{"formula": "Mg2Pt3Pd8(010) surface", "sg": "P-1, no. 2", "case": "11.8-Å-thick slab", "xc": "DFT-r2SCAN", "surface formation energy [J m-2]": 1.7}
{"formula": "CaAgRhH6", "sg": "F-43m, no. 216", "case": "neutral vacant hydrogen site (Va_H), 72 atoms per supercell", "xc": "DFT-r2SCAN", "calculated largest gap near EF [eV]": 0.680, "calculated electronic gap between occupied and empty levels [eV]": 0.242}
{"formula": "HfN(11-20) surface", "sg": "P63/mmc, no. 194", "case": "6.3-Å-thick slab", "xc": "DFT-r2SCAN", "near-Fermi-level density of states (DOS, window half-width ≈ 0.2 eV) [states/eV per atom]": 0.226}
{"formula": "Ca3Zn5Ru2O12", "sg": "R32", "xc": "DFT-r2SCAN", "magnetization M [μB per atom]": 0.2}
{"formula": "SnGa2O4", "sg": "Ama2", "case": "neutral Sn vacancy, 42-atom cell, from the pure elements", "xc": "r2SCAN+D3(BJ)-ATM", "formation energy E_f [eV]": 3.9}
{"formula": "Nb5SnGe2", "sg": "Fmmm, no. 69", "case": "neutral native tin interstitial (Sn_i), 32 atoms per supercell", "xc": "r2SCAN+D3(BJ)-ATM", "near-Fermi-level density of states (DOS, window half-width ≈ 0.4 eV) [states/eV per atom]": 0.478}
{"formula": "ZrRhSb", "sg": "F-43m, no. 216", "case": "niobium on the zirconium site (Nb_Zr), substituted fraction x = 1/8", "xc": "r2SCAN-L", "calculated largest gap near EF [eV]": 1.186, "calculated electronic gap between occupied and empty levels [eV]": 0.000}
{"formula": "Sc4SbTeS2", "sg": "P2/m", "xc": "DFT-r2SCAN", "incompressibility [GPa]": 84}
{"formula": "Y2SiS", "sg": "I41/amd", "xc": "DFT (LDA)", "near-Fermi-level density of states (DOS, window half-width ≈ 0.4 eV) [states/eV per atom]": 0.267}
{"formula": "In2Al", "sg": "Fddd", "case": "(010) surface, 7.2 Å film", "xc": "DFT-HSE06", "near-Fermi-level density of states (DOS, window half-width ≈ 0.2 eV) [states/eV per atom]": 0.441}
{"formula": "VOF", "sg": "P41212", "xc": "DFT-HSE06", "unit cell dimension a [Å]": 4.642, "c-axis length [Å]": 6.098, "ρ_calc [g/cm^3]": 4.345, "mean nearest-neighbor separation [Å]": 1.941, "min. internuclear distance [Å]": 1.882, "experimental value": "VOF (rutile, P42/mnm): density = 4.41 g/cm³ (X-ray density, X-ray cell)"}
{"formula": "Zn2SiO4-V", "sg": "Imma, no. 74", "case": "arsenic on the zinc site (As_Zn) (site 2 of 3), substituted fraction x = 1/8", "xc": "DFT (LDA)", "remark": "doubtful: it includes the strain energy of another functional's geometry", "substitution energy [eV]": 4.1}
{"formula": "Ni7AgB4", "sg": "Amm2, no. 38", "case": "large pair separation", "xc": "HSE12s", "near-Fermi-level density of states (DOS, window half-width ≈ 0.4 eV) [states/eV per atom]": 0.323}
{"formula": "CdZn2Se3", "sg": "P3m1, no. 156", "xc": "DFT-r2SCAN", "unit cell dimension a [Å]": 4.107, "c-axis length [Å]": 10.16}
{"formula": "G-phase MnAl12", "case": "thallium on the aluminum site (Tl_Al), doped with 8.33% thallium", "xc": "MS-PBEl", "near-Fermi-level density of states (DOS, window half-width ≈ 0.4 eV) [states/eV per atom]": 0.303}
{"formula": "CaLa2Zn3", "sg": "P4/mmm", "case": "neutral Zn-on-La antisite, 24-atom cell", "xc": "r2SCAN+SOC", "near-Fermi-level density of states (DOS, window half-width ≈ 0.4 eV) [states/eV per atom]": 0.753}
{"formula": "pyrite-type SnN2(001) surface", "case": "10.2-Å-thick slab", "xc": "HSE12s", "calculated smallest valence-to-conduction band gap at the same k-point [eV]": 1.619}
{"formula": "Fe2Pt2PdNi2(100) surface", "sg": "C2/m, no. 12", "case": "8.1-Å-thick slab", "xc": "r2SCAN+rVV10", "remark": "doubtful: it includes the strain energy of another functional's geometry", "surface formation energy [J m-2]": 2.6}
{"formula": "Zr3NbGa2C2", "sg": "P3m1", "xc": "DFT-HSE06", "near-Fermi-level density of states (DOS, window half-width ≈ 0.2 eV) [states/eV per atom]": 0.280}
{"formula": "TiRhGe", "case": "(11-20) thin film, roughly 9 angstroms thick, using the ordered phase's crystallographic axes, outermost rhodium atoms replaced by cobalt", "xc": "DFT-PBEsol", "mean nearest-neighbor separation [Å]": 2.473, "out-of-plane distance between the outermost atoms [Å]": 6.668, "distance from a substituent to the closest unsubstituted atom of the slab [Å]": 2.412}
{"formula": "Sr2Ag2In(010) surface", "sg": "C2/c, no. 15", "case": "9.1-Å-thick slab", "xc": "DFT (LDA)", "vacuum work function [eV]": 2.5}
{"formula": "MgCd2S2Se", "sg": "Cm, no. 8", "case": "neutral native magnesium interstitial (Mg_i), 36-atom supercell, referenced to the pure elements", "xc": "DFT-HSE06", "formation energy E_f [eV]": 1.4}
{"formula": "NbRuCo(11-20) surface", "sg": "P63/mmc, no. 194", "case": "8.4-Å-thick slab", "xc": "DFT-r2SCAN", "vacuum work function [eV]": 4.7}
{"formula": "CdZn3Se4", "sg": "I-42m, no. 121", "xc": "DFT-HSE06", "calculated bandgap [eV]": 2.1, "experimental value": "CdZn3Se4 (alloy, F-43m): band gap = 2.46 eV (film, 15 K, photoluminescence)"}